We ran RPBE on FeSO4 (Pnma) and found that its cell volume per atom is 13.1 Å³/atom. When it is measured, the volume is 11.81 Å³/atom (293 K, diffraction).
When Ba2YTaO6 (Fm-3m) is calculated with PBEsol, the cell volume per atom is 14.9 Å³/atom.
When Ba3Zr2S7 (P42/mnm) is calculated with PBE0, the cell volume per atom is 26.7 Å³/atom. In the lab, it shows a volume of 26.32 Å³/atom (153 K, diffraction).
When AlB2-type NbB2 (P6/mmm) is calculated with LDA, the cell volume per atom is 8.9 Å³/atom.
We ran LAK on Bi2Ga4O9 (Pbam) and found that its cell volume per atom is 13.5 Å³/atom. Experiment gives it a volume of 13.00 Å³/atom (diffraction).
When delta-MoN (P6_3mc, hexagonal) is calculated with PBE+D3, the cell volume per atom is 9.9 Å³/atom. In the lab, it shows a volume of 10.01 Å³/atom (diffraction).
When alpha-Sm (R-3m, rhombohedral) is calculated with LDA, the cell volume per atom is 30.3 Å³/atom. Experiment gives it a volume of 33.12 Å³/atom (diffraction).
When BaSn5 (P6/mmm) is calculated with LAK, the cell volume per atom is 32.4 Å³/atom.
When CdCr2Se4 spinel is calculated with vdW-DF2, the cell volume per atom is 24.9 Å³/atom. Experiment gives it a volume of 22.07 Å³/atom (diffraction).
We ran rev-vdW-DF2 on alpha-Ti2O3 and found that its cell volume per atom is 10.3 Å³/atom. Experiment gives it a volume of 10.44 Å³/atom (diffraction).
We ran revPBE on tetragonal SrMoO4 and found that its cell volume per atom is 15.8 Å³/atom. In the lab, it shows a volume of 14.71 Å³/atom (diffraction).
We ran optB88-vdW on V2C (Pbcn) and found that its cell volume per atom is 10.9 Å³/atom. Experimentally, V2C (Pbcn) has a volume of 10.99 Å³/atom (diffraction).
When BaSO4 (Pnma) is calculated with r2SCAN+D4, the cell volume per atom is 14.3 Å³/atom. In the lab, it shows a volume of 14.45 Å³/atom (diffraction).
We ran PBEsol on c-Zr3N4 (I-43d) and found that its cell volume per atom is 10.8 Å³/atom. Experimentally, it has a volume of 10.94 Å³/atom (diffraction).
When rock-salt CeS is calculated with r2SCANh, the cell volume per atom is 24.5 Å³/atom. When CeS (Fm-3m) is measured, the volume is 24.11 Å³/atom (diffraction).
We ran PBE on SrMgF4 (P21) and found that its cell volume per atom is 13.9 Å³/atom. Experimentally, SrMgF4 (P21) has a volume of 13.31 Å³/atom (298 K, diffraction).
When HoN (Fm-3m, cubic) is calculated with BEEF-vdW, the cell volume per atom is 14.6 Å³/atom. When HoN (Fm-3m) is measured, the volume is 14.47 Å³/atom (diffraction).
We ran BEEF-vdW on GdAg2 (I4/mmm) and found that its cell volume per atom is 23.3 Å³/atom. Measurements on it find a volume of 21.84 Å³/atom (diffraction).
When hexagonal Pd2Si is calculated with SCAN, the cell volume per atom is 13.8 Å³/atom. In experiments on Pd2Si (P-62m), the volume is 13.94 Å³/atom (diffraction).
When C-type La2O3 is calculated with B3LYP, the cell volume per atom is 18.8 Å³/atom. When it is measured, the volume is 18.62 Å³/atom (diffraction).
We ran r2SCANh on C15 CaAl2 and found that its cell volume per atom is 21.3 Å³/atom. Experimentally, CaAl2 (Fd-3m) has a volume of 21.49 Å³/atom (diffraction).
When gamma-Si3N4 is calculated with rVV10, the cell volume per atom is 8.6 Å³/atom. In experiments on Si3N4 (P63/m), the volume is 10.39 Å³/atom (150 K, diffraction).
We ran LAK on half-Heusler HfCoSb (F-43m, cubic) and found that its cell volume per atom is 19.0 Å³/atom.
We ran HSEsol on Ba2YCu4O8 (Y124) and found that its cell volume per atom is 13.2 Å³/atom. Experimentally, it has a volume of 13.47 Å³/atom (diffraction).
We ran r2SCAN on B2 NiGa (Pm-3m) and found that its cell volume per atom is 11.9 Å³/atom. Experimentally, it has a volume of 12.02 Å³/atom (diffraction).
When Hg7InS6Cl5 (P-1, triclinic) is calculated with PBE, the cell volume per atom is 28.2 Å³/atom. In experiments on it, the volume is 25.02 Å³/atom (293 K, diffraction).
When C40 TaSi2 is calculated with vdW-DF3-opt2, the cell volume per atom is 14.5 Å³/atom. When TaSi2 (P6422) is measured, the volume is 14.47 Å³/atom (diffraction).
When Cr2SiO4 (Fddd, orthorhombic) is calculated with PBE0, the cell volume per atom is 11.1 Å³/atom. Experiment gives it a volume of 10.89 Å³/atom (diffraction).
When Heusler Pd2ZrAl (Fm-3m) is calculated with r2SCAN, the cell volume per atom is 16.6 Å³/atom.
When pyrite-type RuS2 (Pa-3, cubic) is calculated with MS2, the cell volume per atom is 14.9 Å³/atom. In the lab, it shows a volume of 14.72 Å³/atom (diffraction).
We ran OFR2 on Heusler Rh2CuSn (Fm-3m) and found that its cell volume per atom is 14.4 Å³/atom. Measurements on it find a volume of 14.51 Å³/atom (diffraction).
We ran optB88-vdW on Rb (Im-3m, cubic) and found that its cell volume per atom is 83.1 Å³/atom. When Rb (Im-3m) is measured, the volume is 88.37 Å³/atom (77 K, diffraction).